First-principles data

According to DFT (r2SCAN), ordered PtCd0.5Zn0.5 [P4/mmm, no. 123] has an E_form of -0.52 eV atom⁻¹.
At the DFT (PBEsol) level, the calcium manganese oxide Ca3Mn2O8 [R-3m, no. 166] shows an E_form of -2.34 eV atom⁻¹.
According to MACE-MPA-0 (machine-learned potential), antiperovskite MgCCo3 has an E_form of -0.07 eV atom⁻¹.
According to DFT (PBE), Rb7CrAs4 [Pmn21] has an E_form of -0.27 eV atom⁻¹.
According to MACE-MPA-0+D3(BJ) (machine-learned potential), the strontium hafnium titanium oxide Sr2HfTiO6 [Amm2, no. 38] has an E_form of -3.49 eV atom⁻¹.
At the DFT (PBE) level, Heusler FeCo2Ge shows an E_form of -0.16 eV atom⁻¹. Experiment gives FeCo2Ge (Fm-3m) a formation enthalpy of -46 kJ/mol (give or take 0.022, at 298 K, by direct synthesis calorimetry).
At the DFT (PBEsol) level, Li8O3S [P-42m, no. 111] shows an E_form of -1.46 eV atom⁻¹.
At the DFT (PBE) level, the niobium titanium oxide NbTi3O8 [Pmm2, no. 25] shows an E_form of -2.93 eV atom⁻¹.
According to DFT (r2SCAN), Pt3SSe5 [P3m1] (remark: doubtful: it includes the strain energy of another functional's geometry) has an E_form of -0.43 eV atom⁻¹.
At the DFT (PBE) level, Mg3ZnSi2O8 [R-3m, no. 166] shows an E_form of -2.56 eV atom⁻¹.
At the DFT (PBE) level, the barium magnesium bromide Ba2MgBr6 [P-3m1, no. 164] shows an E_form of -1.96 eV atom⁻¹.
According to DFT (PBE), the tungsten chromium boride WCr2B3 [C2/m, no. 12] has an E_form of -0.45 eV atom⁻¹.
According to MS2, HfGeSi [F222, no. 22] (remark: doubtful: it includes the strain energy of another functional's geometry) has an E_form of -0.46 eV atom⁻¹.
At the DFT (PBE) level, tungsten disilicide [P6/mmm, no. 191] shows an E_form of 0.34 eV atom⁻¹. Experiment gives WSi2 (I4/mmm) a formation enthalpy of -94.1 kJ/mol (298 K).
At the PET-OMat-S (machine-learned potential) level, the Co-Al compound Co3Al [P-3m1, no. 164] (remark: not the ground state) shows an E_form of -0.06 eV atom⁻¹.
According to DFT (PBEsol), the Mo-Fe compound MoFe [P4/mmm, no. 123] (remark: doubtful: it includes the strain energy of another functional's geometry) has an E_form of 0.17 eV atom⁻¹.